Simulation summary

Task: estimate the r2SCAN meta-GGA result for Pt5Se4 in P21/c.
Answer: volume 19 Å³ per atom
Experiment gives it a volume of 18.35 Å³/atom (diffraction).

Task: estimate the r2SCAN meta-GGA result for Ba2CuAu3P8 in C2.
Answer: volume 23 Å³ per atom

Task: estimate the OFR2 result for Pt in Fm-3m.
Answer: volume 15 Å³ per atom
In the lab, Pt (Fm-3m) shows a volume of 15.09 Å³/atom (diffraction).

Task: estimate the DFT (PBEsol) result for MnWB4 in P21/m.
Answer: volume 8 Å³ per atom

Task: estimate the HSE06 hybrid DFT result for Pb4CdS5 in I4.
Answer: volume 26 Å³ per atom

Task: estimate the DFT (PBEsol) result for Rb2Cd2OS2 in P-1.
Answer: volume 25 Å³ per atom

Task: estimate the r2SCAN meta-GGA result for LaCuHf2N4 in Cmcm.
Answer: volume 13 Å³ per atom

Q: What does r2SCAN+D3(BJ)-ATM+SOC give for YAuSi in P63mc (remark: doubtful)?
A: The volume is 20 Å³ per atom.
In the lab, YAuSi (P63mc) shows a volume of 20.03 Å³/atom (diffraction).

Q: What does r2SCAN+D3(BJ) give for BaMgBiH in P4/nmm?
A: The volume is 26 Å³ per atom.

Task: estimate the HSE06 hybrid DFT result for Sc3AgZn8 in P3m1.
Answer: volume 17 Å³ per atom

Q: What does HSE06 hybrid DFT give for SrBiO3 in R3?
A: The volume is 16 Å³ per atom.
In the lab, SrBiO3 (P21/c) shows a volume of 15.38 Å³/atom (diffraction).

Task: estimate the rVV10 result for V2CS2 in P-3m1.
Answer: volume 14 Å³ per atom

Task: estimate the EAM (force field) result for Pt2NiCu5 in R3m.
Answer: volume 12 Å³ per atom

Q: What does DFT (PBEsol) give for Mg6SiCTe2 in Fm-3m?
A: The volume is 21 Å³ per atom.

Task: estimate the HSE06 hybrid DFT result for HgP2 in Pna21.
Answer: volume 23 Å³ per atom

Task: estimate the HSE06 hybrid DFT result for YScZr6Cu4 in I4mm.
Answer: volume 20 Å³ per atom

Task: estimate the MS0 result for ZrTi2N3 in P-62c.
Answer: volume 12 Å³ per atom

Q: What does EAM (force field) give for Ag4Al7 in C2/m?
A: The volume is 17 Å³ per atom.

Q: What does PET-OMat-S+D3(BJ) (machine-learned potential) give for Li4BaBi2 in R-3m?
A: The volume is 25 Å³ per atom.

Q: What does EAM (force field) give for TaW4Mo in P-3m1?
A: The volume is 16 Å³ per atom.

Task: estimate the DFT (PBEsol) result for RhNi4 in I4/m.
Answer: volume 11 Å³ per atom

Q: What does rev-vdW-DF2 give for YFBr2 in P63/mmc?
A: The volume is 24 Å³ per atom.

Task: estimate the SevenNet-l3i5 (machine-learned potential) result for Sr4RhPt in C2/c.
Answer: volume 34 Å³ per atom

Task: estimate the DFT (PBEsol) result for Ta6Mo5Co in Immm.
Answer: volume 16 Å³ per atom

Task: estimate the r2SCAN+D3(BJ) result for MgZn6Ga2 in Immm.
Answer: volume 16 Å³ per atom

Task: estimate the DFT (PBEsol) result for TiRu3Al2 in P4/mmm.
Answer: volume 14 Å³ per atom

Q: What does PET-OMat-S (machine-learned potential) give for PrAu2In in Fm-3m?
A: The volume is 23 Å³ per atom.
When PrAu2In (Fm-3m) is measured, the volume is 21.95 Å³/atom (diffraction).

Task: estimate the rVV10 result for Bi2SbGaTe6 in Pm.
Answer: volume 34 Å³ per atom

Q: What does DFT (PBEsol) give for Ti4Co in I4/m?
A: The volume is 15 Å³ per atom.

Task: estimate the DFT (PBEsol) result for Cs3SO4F in P-43m.
Answer: volume 23 Å³ per atom

Task: estimate the r2SCAN meta-GGA result for Li4BaSb2 in C2/m.
Answer: volume 25 Å³ per atom

Q: What does DFT-LDA give for HgZn2S3 in P3m1?
A: The volume is 21 Å³ per atom.